Simulation summary

DFT-PBE gives orthorhombic FeMnP in Pnma, orthorhombic an atomic volume of 11 A^3/atom. r2SCAN+rVV10 predicts that Pd₂RbBr₅ in C2/c, monoclinic has an atomic volume of 29 A^3/atom. r2SCAN+rVV10 gives CdRb₂Br₂F₂ in I4/mmm, tetragonal an atomic volume of 25 A^3/atom. DFT-r2SCAN gives Cs₂SiF₆ in Fm-3m, cubic an atomic volume of 19 A^3/atom. In experiments on it, the volume is 19.52 Å³/atom (diffraction). DFT-r2SCAN gives SnSeS in P3m1, trigonal an atomic volume of 26 A^3/atom. r2SCAN+U predicts that Zr₂NiNaF₁₁ in C2/m, monoclinic has an atomic volume of 14 A^3/atom. Experimentally, it has a volume of 13.85 Å³/atom (293 K, diffraction). DFT-r2SCAN predicts that NaLaTc2O6 in Pmc21 has an atomic volume of 12 A^3/atom. DFT-r2SCAN gives Cu₃PO₄ in Pmn2₁, orthorhombic an atomic volume of 12 A^3/atom. DFT-r2SCAN gives Mn₁₂Ge₄N₃ in P4/m, tetragonal an atomic volume of 13 A^3/atom. DFT-r2SCAN predicts that Pb2ScPaO6 in R3 has an atomic volume of 15 A^3/atom. r2SCAN+rVV10 predicts that TcCl₄ in P2/c, monoclinic has an atomic volume of 24 A^3/atom. In experiments on TcCl4 (Pbca), the volume is 24.14 Å³/atom (100 K, diffraction). r2SCAN+rVV10 predicts that Cr₅As₃ in Pnma, orthorhombic has an atomic volume of 16 A^3/atom. r2SCAN+rVV10 predicts that Cr₂AgS₄ in R3m, rhombohedral has an atomic volume of 18 A^3/atom. HSEsol predicts that ZnBaI₄ in I4₁/a, tetragonal has an atomic volume of 39 A^3/atom. r2SCAN+rVV10 predicts that Cr₂AcLaO₆ in P4₂/mnm, tetragonal has an atomic volume of 12 A^3/atom. r2SCAN+U predicts that Cs₃FeO₅As in Ima2, orthorhombic has an atomic volume of 23 A^3/atom.